DFT results

[PBEsol+DMFT] Ir3Ni (P-6m2): calculated energy gap = 0.00 eV
[GGA-PBEsol] F6MnMo (R-3): elastic constant C13 = 14.69 GPa, elastic constant C33 = 51.01 GPa, elastic constant C44 = 30.40 GPa, largest atomic spin magnetic moment = 4.226 Bohr magnetons, ν_VRH = 0.059, speed of sound (longitudinal, polycrystalline) = 3.176 km/s
[PBEsol+D3(BJ)] zinc orthostannate (Zn2SnO4) (I-42m) (remark: doubtful: it includes the strain energy of another functional's geometry): heat of formation = -1.41 eV atom⁻¹
[GGA-PBEsol] KO4Se (P-1): lowest Γ-point phonon frequency excluding acoustic modes (imaginary reported as negative) = 48.87 1/cm
[GGA-PBEsol] ordered Sn0.125Si0.875 (P3m1), ε = -2.4% along [1-100], all other strain components zero: density of states N(E) averaged over approximately E_F ± 0.2 eV = 0.111 states/eV per atom, elastic strain energy = 5.314 meV per atom, uniaxial tensile stress (negative in compression) = -3.443 GPa
[rVV10] S3Se3VZr2 (P3m1): magnetic moment per atom = 0.12 μ_B/atom
[HSE] SnSi5 (P3m1), +1.5% biaxial strain in the (0001) plane: average volume per atom = 22.7 Å3/atom
[GGA-PBEsol] cadmium silicon phosphide (CdSiP2) (I-42d), ε = +3.6% along [110], all other strain components zero (remark: doubtful): mean electronic dielectric constant ε_∞ = 11.27, isotropically averaged refractive index n(λ → ∞) = 3.357; vs expt.: unstrained CdSiP2 (I-42d): refractive index 3.11 (at 1064 nm, along c, quoted index for the pump beam)